Computed values

When YSc2N3 (space group Cmcm) is calculated with PBE, the volume is 14.8 Å³/atom.
When AlB2P3 (space group I-4m2) is calculated with PBEsol, the volume is 14.2 Å³/atom.
We ran r2SCAN on SrBiO2I (space group Cmcm) and found that its volume is 23.3 Å³/atom. Experiment gives it a volume of 22.80 Å³/atom (diffraction).
When AlIn5N6 (space group P31m) is calculated with GFN1-xTB (tight binding), the volume is 16.5 Å³/atom.
We ran PBE on B2 ZnY and found that its volume is 22.8 Å³/atom. In the lab, it shows a volume of 22.90 Å³/atom (diffraction).
When rocksalt BaSe (space group Fm-3m) is calculated with PBE, the volume is 36.9 Å³/atom. As measured, it has a volume of 35.94 Å³/atom (diffraction).
When Ca5Sr (space group C2/m) is calculated with PBE, the volume is 44.1 Å³/atom.
When Li2TaNbO6 (space group R-3) is calculated with PBEsol, the volume is 10.6 Å³/atom.
When Sn2CaBaO6 (space group Fm-3m) is calculated with vdW-DF2, the volume is 15.1 Å³/atom.
When stephanite (Ag5SbS4) is calculated with PBEsol, the volume is 20.0 Å³/atom. In experiments on Ag5SbS4 (Cmc21), the volume is 21.06 Å³/atom (diffraction).
When CdZnAs4 (space group F222) is calculated with PBEsol, the volume is 22.6 Å³/atom.
We ran PBEsol on Sc2Y2Si3 (space group P-6m2) and found that its volume is 24.6 Å³/atom.
We ran PBEsol on SnGe3Si4C8 (space group R3m) and found that its volume is 11.7 Å³/atom.
We ran PBEsol on InAl (space group P4/mmm) and found that its volume is 21.1 Å³/atom.
When wurtzite MgS is calculated with LAK, the volume is 22.7 Å³/atom. Experimentally, MgS (Fm-3m) has a volume of 17.61 Å³/atom (diffraction).
We ran MACE-MPA-0+D3(BJ) (machine-learned potential) on rock-salt BaTe (space group Fm-3m) and found that its volume is 42.7 Å³/atom. In experiments on it, the volume is 42.62 Å³/atom (diffraction).
When CuCr3C (space group Pm-3m) is calculated with r2SCAN, the volume is 10.9 Å³/atom.
We ran PET-OMat-S (machine-learned potential) on ZrHf3Ge2Si6 (space group C2) and found that its volume is 16.8 Å³/atom.
When Nb2CN (space group P4/mmm) is calculated with PBE, the volume is 11.0 Å³/atom.
We ran r2SCAN on GaB2As3 (space group Imm2) and found that its volume is 16.4 Å³/atom.
When Sn2GeSiO8 (space group C2) is calculated with r2SCAN, the volume is 15.8 Å³/atom.
We ran PBEsol on ZnSiO3 (space group C2/m) and found that its volume is 9.2 Å³/atom. When ZnSiO3 (C2/c) is measured, the volume is 11.05 Å³/atom (diffraction).
We ran rigid-ion Morse (force field) on karrooite (Ti2MgO5) and found that its volume is 11.7 Å³/atom. Experiment gives Ti2MgO5 (Cmcm) a volume of 11.37 Å³/atom (diffraction).
When β-quartz GeO2 is calculated with r2SCAN+D3(BJ), the volume is 16.3 Å³/atom. Measurements on GeO2 (P42/mnm) find a volume of 9.22 Å³/atom (diffraction).